DFT results

7M-Ca2Ta2O7, based on the r²SCAN-rVV10 crystal structure
functional: r²SCAN
high-frequency dielectric constant: 4.31

BaCuB2O5 (C2)
functional: revPBE+D3
high-frequency dielectric constant: 4.01

cubic BaSnO3 (No. 221)
functional: GGA-PBE
high-frequency dielectric constant: 5.21
observed: electronic permittivity 4.3 (cubic perovskite, single crystal, 300 K, spectroscopic ellipsometry)

Cl1 O12 P3 Pb5 (No. 176)
functional: revPBE+D3
high-frequency dielectric constant: 4.35